Calculated properties

Task: estimate the DFT (r2SCAN) result for Ag3Cu3Sn2 (space group R-3m, #166) (remark: doubtful: it includes the strain energy of another functional's geometry).
Answer: E_f 0.13 eV atom⁻¹

Q: What does HSE06@PBE give for SiWO5 (space group Pm) (+1% biaxial strain in the (001) plane)?
A: The theoretical minimum direct band gap is 4.219 eV.

Q: What does DFT-PBEsol give for Nb2TiVS8 (space group Cm, #8) (+1% biaxial strain in the (001) plane)?
A: The theoretical VBM–CBM gap is 0.00 eV.

Q: What does DFT-PBE give for a two-dimensional (2D) nanosheet of BiSbSeTe2?
A: The theoretical minimum direct band gap is 1.075 eV.

Task: estimate the PBE+rVV10L result for VZr (space group Pm-3m, #221) (+2.4% uniaxial strain along [001]).
Answer: total magnetic moment per atom 0.00 μ_B/atom

Q: What does Stillinger-Weber (force field) give for ordered ZnSe0.5Te0.5 (space group P3m1, #156) (+3% biaxial strain in the (0001) plane, other dimensions held)?
A: The E_strained − E_unstrained is 23.77 meV atom⁻¹ and the mean biaxial stress (tension positive) is 4.468 GPa.

Q: What does DFT (LDA) give for Ge2SbPO (space group Cm) (-2.25% biaxial strain in the (100) plane)?
A: The volume per atom is 20.3 Å^3/atom.

Q: What does AM05 give for a two-dimensional (2D) nanosheet of ZrPtSe4 (remark: doubtful: the gap is so narrow that the bands may be crossed or inverted)?
A: The theoretical VBM–CBM gap is 0.10 eV.

Task: estimate the DFT (LDA) result for ordered Mg0.5Zn0.5Se (space group P6_3mc, #186) (remark: without LO-TO splitting).
Answer: ω_max(Γ) 335 cm-1

Q: What does SevenNet-l3i5 (machine-learned potential) give for B3AlIn2N6 (space group P31m)?
A: The E_f is -0.20 eV atom⁻¹.

Task: estimate the MACE-MPA-0 (machine-learned potential) result for In4CN3 (space group Pm-3m, #221).
Answer: isotropic shear modulus μ (Hill approximation) 93.36 GPa, modulus of elasticity (Hill average) 236.4 GPa, elastic stiffness constant C11 298.8 GPa, elastic stiffness constant C12 103.5 GPa, elastic stiffness constant C44 90.61 GPa and Poisson's ratio (Hill) 0.266

Task: estimate the DFT-PBEsol result for Ta2TiVC4 (space group P2/m, #10) (-1% biaxial strain in the (010) plane).
Answer: maximum distance from Ta to its first-shell neighbors 2.199 Å and lattice strain perpendicular to the (010) planes 0.583 %

Q: What does PW91 give for PbSn (space group R-3m) (-1.5% biaxial strain in the (10-10) plane)?
A: The DOS within ~0.2 eV of EF is 0.538 states/eV per atom and the mean magnitude of the group velocity on the Fermi surface is 12.74 10⁵ m/s.

Task: estimate the LAK result for FeGa3 (space group P4_2/mnm, #136) (-1.2% biaxial strain in the (001) plane).
Answer: hole conductivity effective mass (directional harmonic mean) 2.079 m₀

Q: What does DFT-PBE give for CaAl2HfO6 (space group Imm2, #44) (at 12 GPa)?
A: The unit-cell parameter a is 5.149 Å, the unit-cell edge length b is 7.293 Å, the lattice parameter c is 5.106 Å, the D_calc is 6.384 g/cm3, the average nearest-neighbor distance is 1.915 Å and the shortest Ca nearest-neighbour distance is 2.169 Å.

Task: estimate the DFT-PBEsol result for InGaAl2N4 (space group I-4) (at 10 GPa).
Answer: static εr 9.5

Task: estimate the DFT (r2SCAN) result for K4ZnP2 (space group C222_1, #20) (+4.5% biaxial strain in the (001) plane).
Answer: unit-cell parameter a 5.960 Å, unit-cell edge length b 10.19 Å, lattice parameter c 15.41 Å, D_calc 2.013 g/cm3, average nearest-neighbor distance 2.884 Å and shortest Zn nearest-neighbour distance 2.196 Å

Task: estimate the DFT-PBEsol result for CdZn2SSe2 (space group P3m1, #156) (at 1 GPa).
Answer: unit-cell parameter a 4.004 Å, lattice parameter c 9.836 Å, D_calc 5.268 g/cm3, average nearest-neighbor distance 2.397 Å, shortest S nearest-neighbour distance 2.301 Å and maximum distance from S to its first-shell neighbors 2.488 Å

Q: What does optB88-vdW give for WMoS2Se2 (space group Pm, #6) (remark: doubtful)?
A: The electron effective mass m* is 0.57 m₀.

Task: estimate the PET-OMat-S (machine-learned potential) result for Ag3BiS3 (space group R3c, #161).
Answer: bulk modulus B0 22 GPa

Q: What does DFT-PBE give for trigonal Y2O2S?
A: The D_calc is 4.842 g/cm3, the unit-cell parameter a is 3.804 Å, the lattice parameter c is 6.619 Å and the average Y-site bond length (4 nearest neighbors) is 2.278 Å.
In experiments on it, the density is 4.86 g/cm³ (trigonal, 293 K) and a = 3.784 Å (powder XRD).

Q: What does DFT (LDA) give for a two-dimensional (2D) nanosheet of InTe?
A: The theoretical minimum direct band gap is 1.748 eV.

Task: estimate the DFT-PBEsol result for Ti4CN3 (space group C2/m, #12) (+2.4% biaxial strain in the (001) plane).
Answer: unit-cell parameter a 10.16 Å, unit-cell edge length b 3.059 Å, lattice parameter c 5.115 Å, D_calc 5.212 g/cm3, average nearest-neighbor distance 2.102 Å and shortest N nearest-neighbour distance 2.102 Å

Q: What does PBE+D3(BJ) give for TiWS3Se (space group P3m1, #156)?
A: The D_calc is 6.128 g/cm3, the average nearest-neighbor distance is 2.435 Å, the unit-cell parameter a is 3.255 Å, the lattice parameter c is 12.01 Å and the average W-site bond length (6 nearest neighbors) is 2.478 Å.